Simulation summary

orthorhombic BaSi2O5 (Cmce) by r²SCAN → formation energy -3.02 eV/atom; vs experiment: BaSi2O5 (Pnma): formation enthalpy = -3.301 eV/atom (298 K)
tetragonal Ni2AuAl(111) surface (P4/mmm), spin polarization neglected by r²SCAN → surface energy 1.68 J/m2
L21 MgNi2Sn by r²SCAN → shear modulus 55 GPa, Young's modulus 145 GPa
orthorhombic Ti5Ge (Cmmm) by r²SCAN → largest atomic moment 0.55 μB, magnetisation 0.00 T, size of the spin polarisation at Fermi level 0.00 %, lead of parallel spins over the best other order -6 meV per magnetic atom
TiTaMo (C2/m), (20-1) surface, sites: 1 by RPA, on RPBE's structures → adsorption energy of H in the RPA -0.94 eV, adsorption energy of N in the RPA -2.87 eV, adsorption energy of H less that of N in the RPA 1.93 eV
cubic LiAl5O8 (F-43m) by r²SCAN+rVV10 → formation energy -3.25 eV/atom
monoclinic Ti4C3 (C2/m) by r²SCAN → formation energy -0.83 eV/atom
Ba3NiNb2O9 (P-3m1) by r²SCAN → volume 13.6 Å³/atom
monoclinic Cu2HgSnTe2S2 (C2) by HSE → calculated least direct gap 0.56 eV
orthorhombic C8O4Se2 (Pnnm) by evGW0 from r²SCAN → least direct gap by evGW0 3.36 eV
orthorhombic Sm2Pd5Cu5(102) surface (Pmmm) by r²SCAN → surface energy 1.62 J/m2
beta-HgS (F-43m), start: HSE06 by G0W0@HSE06 → least direct gap by G0W0 from HSE06 0.48 eV, excess of the least direct gap over the band gap by G0W0 from HSE06 0.00 eV; vs experiment: HgS (F-43m): optical gap = 0.54 eV (film, absorption edge from transmission and reflection)
orthorhombic Sc5Ni4Si6(012) surface (Immm), spin polarization neglected by GGA-PBEsol → work function 3.89 eV
Ag2NiCrF7 weberite by r²SCAN+U → density 5.32 g/cm³, energy above competing phases 9 meV/atom
Bi2GeO5 (Cmc21) by r²SCAN (remark: no self-trapped carrier was found) → electron self-trapping energy 0.00 eV
tetragonal AgCuZnSnTe4 (I-4) by the study of doping limits (r²SCAN+rVV10, against HSE06's band edges) → n-type doping limit below the conduction-band bottom 0.184 eV, p-type doping limit above the valence-band top -0.12 eV
B1 ScAs by r²SCAN → shear modulus 61 GPa, Young's modulus 151 GPa
NaCdBi (Pnma) by r²SCAN+rVV10 → net magnetic moment 0.00 μB/atom
rhombohedral PbMgO3 (R3c) by HSE → calculated least direct gap 2.10 eV
orthorhombic MnAl2 (Immm), spin polarization neglected by r²SCAN → shear modulus 93.6 GPa, Young's modulus 234 GPa
AgCu3Al4Te8 (P1) by derived from a search for surface states (r²SCAN+rVV10) (remark: may differ on a face or cut of like energy) → share of the crystal's semilocal gap that the face keeps 92 %
langasite-type Ba3Zn3(TeO6)(PO4)2 by r²SCAN+rVV10 → bulk modulus 90 GPa
cubic Al4SbAs3 (P-43m) by HSE → complexity factor of the holes in HSE06 2.0, hole mass in HSE06, in the lightest direction 0.49 mₑ, hole mass in HSE06, in the heaviest direction 0.49 mₑ, least vertical distance from the holes' band to the next, near its edge, in HSE06 0.00 eV, assured complexity factor of the holes in HSE06 2.0, assured density-of-states mass of the holes in HSE06 0.78 mₑ
tetragonal TiMnPt2 (P4/mmm) by r²SCAN → net magnetic moment 0.16 μB/atom
orthorhombic BaTeS3 (Pnma) by r²SCAN+rVV10 → calculated band gap 2.10 eV
hexagonal Zr2BTe (P6_3/mmc) by r²SCAN → bulk modulus 122 GPa
cubic MoSi15C16 (I-43m) by r²SCAN → largest atomic moment 0.98 μB, magnetisation 0.00 T, lead of parallel spins over the best other order -2 meV per magnetic atom
orthorhombic C2N2Se(010) surface (Cmce) by r²SCAN+rVV10 → surface energy 0.12 J/m2
trigonal Zr3C2N (P-3m1), point defect S_i by r²SCAN → volume that one added S atom takes up 21.5 Å³, change of the cell's net moment with one S atom added 0.00 μB
Ni(ClO4)2 (R-3) by r²SCAN+U+rVV10 → exfoliation energy 12.1 meV/Å²
La2Mo3O12 (C2/c) by r²SCAN+U → volume 15.2 Å³/atom; vs experiment: volume = 15.21 Å³/atom (diffraction)
hexagonal FeCo7 (P-6m2) by r²SCAN → density 8.99 g/cm³, energy above competing phases 103 meV/atom, cohesive energy 4.67 eV/atom, states at Fermi level 0.90 per eV per atom